DFT results

GLLB-SC gives silicon diselenide (SiSe2) (I-42d) a computed minimum direct energy gap of 4.275 eV.

HSE predicts that Y2RuP (Amm2) has a density of states N(E) averaged over approximately EF ± 0.2 eV of 0.418 states/eV per atom and a Fermi-surface average of vF of 4.061 10⁵ m/s.

GGA-PBEsol gives Sr2Pd (I4/mcm) a wavenumber of the lowest-lying optical phonon at the Brillouin zone centre (negative if imaginary) of -32.58 cm⁻¹.

r²SCAN predicts that Ca4Sc6O13 (I-43m) has a cell volume per atom of 17.9 A^3/atom.

SOGGA gives CuZn2Ga (P6_3/mmc) an E_form of -0.03 eV per atom.

r²SCAN gives VCo2Zn (Fm-3m) an a of 5.685 Å, a ρ of 8.468 g/cm³ and a ⟨dNN⟩ of 2.462 Å.

r²SCAN gives YAgGe2S4 (P2/m) a cell volume per atom of 20.7 A^3/atom.

rVV10 gives ordered Zr0.5Ti0.5Se2 (P2/m) (-2% uniaxial strain along [010]) a density of states N(E) averaged over approximately EF ± 0.2 eV of 0.216 states/eV per atom, an energy relative to the unstrained structure of 2.905 meV/atom and a uniaxial stress (+ tensile, − compressive) of -1.938 GPa.

r²SCAN gives Ba2SrMn2O8 (R-3m) (+1.5% biaxial strain in the (0001) plane, other dimensions held) a largest local spin magnetic moment μ_spin of 1.543 μ_B, an energy relative to the unstrained structure of 3.543 meV/atom and a mean in-plane stress (negative in compression) of 2.426 GPa.

r²SCAN gives CaZnCdGaAl (C2) a computed energy gap of 0.00 eV.

r²SCAN+SOC gives HfAu5Al4 (P4/mmm) a cell volume per atom of 16.6 A^3/atom.

GGA-PBEsol predicts that NaHgInBr6 (P312) has a cell volume per atom of 30.5 A^3/atom.

r²SCAN predicts that CuNb2S5O (P1) (remark: without LO-TO splitting) has an ω_max(Γ) of 665 cm⁻¹.

GGA-PBEsol gives Ba2NiPdO6 (P3m1) (remark: doubtful) a hole effective mass mh* harmonically averaged over directions of 2.180 m_0.

GGA-PBEsol predicts that Ir2ZnGe (P4/mmm) has a cell volume per atom of 13.7 A^3/atom.

r²SCAN predicts that Ta4GaSiN2 (P-6m2) (remark: doubtful) has a resistivity ρ at 300 K of 89.8 uOhm cm.

GGA-PBEsol gives ordered In0.6Ga0.4P0.6Sb0.4 (R3m) (+2% uniaxial strain along [1-100]) (remark: without LO-TO splitting) an ω_max(Γ) of 340 cm⁻¹.

rVV10 gives h-BN (P63/mmc) (+1.5% shear strain between [11-20] and [1-100]) (remark: without LO-TO splitting) an ω_max(Γ) of 1331 cm⁻¹. Experiment gives unstrained BN (hexagonal, AA' stacking, P63/mmc) a highest zone-centre phonon of 1367 cm⁻¹ (infrared spectroscopy).

GGA-PBEsol predicts that ScIrRhGa (F-43m) has a wavenumber of the lowest-lying optical phonon at the Brillouin zone centre (negative if imaginary) of 163.7 cm⁻¹.

GAM predicts that WMoRhRu (Pmmm) has a density of states N(E) averaged over approximately EF ± 0.2 eV of 0.829 states/eV per atom, a Fermi-surface average of vF of 5.249 10⁵ m/s, a Drude ħω_p (rms average over x, y and z) of 7.114 eV and an orientation-averaged ρλ product of 6.190 10⁻¹⁶ Ω m².

BEEF-vdW predicts that HfTi2InB (P4/mmm) (remark: without LO-TO splitting) has an ω_max(Γ) of 660 cm⁻¹.

GGA-PBEsol gives Cr3MnGa2 (P4mm) (remark: without LO-TO splitting) an ω_max(Γ) of 379 cm⁻¹.

r²SCAN+D4 gives LiLuC2O6 (R-3) a static dielectric constant of 10.4.

LDA predicts that Al2B2P3Sb (R3m) has a hole effective mass mh* harmonically averaged over directions of 0.317 m_0.